First-principles data

Hf3InN (Cmcm); r2SCANh; calculated energy gap 0.00 eV
In3GaP4 (P-43m), (310)-oriented surface; DFT (r2SCAN); E_surf 0.92 J m-2
Sb3AsTe6 (P2_1/m), (20-5)-oriented surface; r2SCAN+rVV10 (remark: may be polar); E_surf 0.21 J m-2
Sc2CdGe2 (P4/mbm), (221)-oriented surface; DFT (r2SCAN); E_surf 1.18 J m-2
AgTaO3 (R-3c); DFT (r2SCAN); volumetric mass density 9.23 g/cm^3; energy above the convex hull of competing phases -1 meV/atom; atomization energy per atom 6.07 eV per atom [experimental value: AgTaO3 (perovskite type): density 9.244 g/cm³ (X-ray cell volume)]
spinel MnRh2O4, (211)-oriented surface; r2SCAN+U+rVV10 (remark: may be polar); E_surf 2.00 J m-2
Li6TlSn (R-3m); r2SCAN+rVV10 (remark: 34% if the elements aren't told apart); dominant facet family's share of the equilibrium crystal shape (ECS) area 26 %
As16S17 (P1); r2SCAN+rVV10; elongation of the equilibrium crystal shape 1.1; dominant facet family's share of the equilibrium crystal shape (ECS) area 20 %
β-NaFeO2-type ZnGeN2, (100)-oriented surface; DFT (r2SCAN); ionization energy 5.61 eV
HoCrO3 (Pnma); r2SCANh (remark: 4f levels left out); calculated min. direct gap 3.97 eV; calculated E_gap with SO coupling 3.89 eV [experimental value: band gap 3.26 eV (orthorhombic GdFeO3-type perovskite, powder, 300 K, UV-Vis-NIR absorption)]
Mg7Au2In (C2/m); DFT (r2SCAN); E_form -0.34 eV per atom
BaAg2HgF6 (Cmmm), (110)-oriented surface; DFT (r2SCAN); E_surf 0.25 J m-2